DFT results

We ran PBE+D3 on CsCdAuS2 (space group Cmme) and found that its calculated minimum direct band gap is 2.36 eV. We ran DFT (PBE) on Ti$_{5}$Ge$_{3}$ (space group P6$_{3}$/mcm, no. 193) and found that its mean atomic volume is 16.2 Å³ per atom. Measurements on Ti5Ge3 (P63/mcm) find a volume of 16.06 Å³/atom (diffraction). When wurtzite CuH is calculated with DFT (PBE), the polycrystalline shear modulus G is 33.2 GPa, the Young's modulus of a randomly oriented polycrystal is 90.4 GPa, the ν$_{iso}$ is 0.363, the elastic tensor component C$_{11}$ is 153 GPa, the elastic tensor component C$_{12}$ is 88.5 GPa and the elastic tensor component C$_{13}$ is 88.2 GPa. When Ca5(PO4)3F (space group P63/m) is calculated with revTPSS, the formation energy per atom is -3.04 eV atom⁻¹. When it is measured, the formation enthalpy is -13548 kJ/mol for Ca10(PO4)6F2, or -3.3432 eV/atom (apatite, 298.15 K). When KBO$_{2}$ (space group R$\bar{3}$c, no. 167) is calculated with HSE06+D3, the mean atomic volume is 13.8 Å³ per atom. Measurements on it find a volume of 14.37 Å³/atom (diffraction). When rutile TiO$_{2}$ (space group P4$_{2}$/mnm, no. 136) (r²SCAN-relaxed geometry) is calculated with B3LYP, the calculated VBM–CBM gap is 3.66 eV. In the lab, it shows a band gap of 3.0 eV (rutile, direct). We ran LDA, Reuss's bound, as under hydrostatic pressure on NbSe$_{3}$ (space group P2$_{1}$/m, no. 11) and found that its bulk modulus K is 46 GPa. We ran AM05 on Fe$_{2}$B$_{2}$O$_{5}$ (space group P$\bar{1}$, no. 2) and found that its calculated minimum direct band gap is 0.35 eV. Measurements on it find a band gap of 3.6 eV (absorption edge from diffuse reflectance). We ran r2SCAN meta-GGA on Bi$_{2}$O$_{2}$Se (space group I4/mmm, no. 139) and found that its a is 3.893 Å and its cell length c is 12.287 Å. Experiment gives it a = 3.891, c = 12.21 Å (quoted from Boller 1973). When Sr$_{2}$InNbO$_{6}$ (space group P2$_{1}$/c, no. 14) is calculated with r2SCAN+D3, the a is 5.718 Å, the lattice parameter b is 5.751 Å, the cell length c is 9.917 Å and the beta is 125.30 °. In experiments on it, a = 5.735, b = 5.742 Å (neutron powder diffraction, on the paper's own axes). We ran DFT (PBE) on NaCl-type BaS and found that its formation energy per atom is -2.13 eV atom⁻¹. As measured, it has a formation enthalpy of -459 kJ/mol (298 K, thermochemical tables). We ran PBE0 on C15 LuFe2 (space group Fd-3m) and found that its spin moment of lutetium is 0.55 μB and its spin moment of iron is 3.00 μB. In experiments on it, the ordered moment is 1.7 μB (for Fe, by neutron diffraction). We ran MS2 on HoMnO3 (space group P63cm) and found that its polycrystalline shear modulus G is 77.4 GPa, its Young's modulus of a randomly oriented polycrystal is 202 GPa, its ν$_{iso}$ is 0.306, its elastic tensor component C$_{11}$ is 237 GPa, its elastic tensor component C$_{12}$ is 120 GPa and its elastic tensor component C$_{13}$ is 134 GPa. We ran evGW0 on delta-CsSnI$_{3}$ (lattice parameters and atomic positions from r2SCAN+rVV10) and found that its calculated minimum direct band gap is 3.62 eV. We ran G0W0 and the Wannier-Mott model, for the lowest exciton, which may be dark or indirect on Ag$_{8}$GeS$_{6}$ (space group Pna2$_{1}$, no. 33) (r²SCAN-relaxed geometry) (remark: with the binding by the Wannier–Mott model) and found that its calculated optical band gap is 1.47 eV. In the lab, it shows a band gap of 1.39 eV (single crystal, photocurrent quantum yield spectra). We ran vdW-DF3-opt2 on PbFCl-type SrClF and found that its elastic tensor component C$_{33}$ is 80.6 GPa, its elastic tensor component C$_{44}$ is 29.6 GPa and its elastic tensor component C$_{66}$ is 32.8 GPa. In the lab, it shows a C33 of 76.8 GPa (ultrasonic and Brillouin scattering), a C44 of 28.7 GPa (ultrasonic and Brillouin scattering) and a C66 of 31.5 GPa (ultrasonic and Brillouin scattering). When tetragonal CsAuCl3 perovskite (space group I4/mmm) is calculated with r2SCAN meta-GGA, the a is 7.463 Å and the cell length c is 10.972 Å. Measurements on it find a = 7.495, c = 10.88 Å (tetragonal distorted perovskite, powder X-ray diffraction). We ran B3LYP on wolframite NiWO$_{4}$ and found that its mean atomic volume is 11.0 Å³ per atom. Experimentally, it has a volume of 10.65 Å³/atom (diffraction). When B2 HfRu (space group Pm$\bar{3}$m, no. 221) is calculated with r2SCAN meta-GGA, the mean atomic volume is 16.8 Å³ per atom. Experimentally, HfRu (Pm-3m) has a volume of 16.77 Å³/atom (diffraction). We ran rev-vdW-DF2 on jacobsite (MnFe$_{2}$O$_{4}$) and found that its net magnetization is 0.71 Bohr magnetons per atom. When it is measured, the saturation moment per atom is 0.657 μB (spinel, 0 K). We ran MS2 on LuMnO$_{3}$ (space group P6$_{3}$cm, no. 185) and found that its mean atomic volume is 11.8 Å³ per atom. As measured, LuMnO3 (P63cm) has a volume of 11.96 Å³/atom (293 K, diffraction). When Re$_{2}$C (space group P6$_{3}$/mmc, no. 194) is calculated with optB86b-vdW, the a is 2.851 Å and the cell length c is 9.869 Å. Measurements on it find a = 2.842, c = 9.858 Å (powder XRD). When rock-salt CoO (space group Fm-3m) is calculated with r2SCAN+U (remark: the mean of the levels into which its lower symmetry splits it; with HSE06's ε∞), the ω$_{LO}$(Γ) is 583 1/cm. When it is measured, the zone-centre LO phonon is 546 cm⁻¹. When Cu3Au-type PtCu$_{3}$ is calculated with r2SCAN+rVV10, corrected for spin-orbit coupling, the formation energy per atom is -0.14 eV atom⁻¹. Experimentally, PtCu3 (Pm-3m) has a formation enthalpy of -43.19 kJ/mol (powder, direct synthesis calorimetry).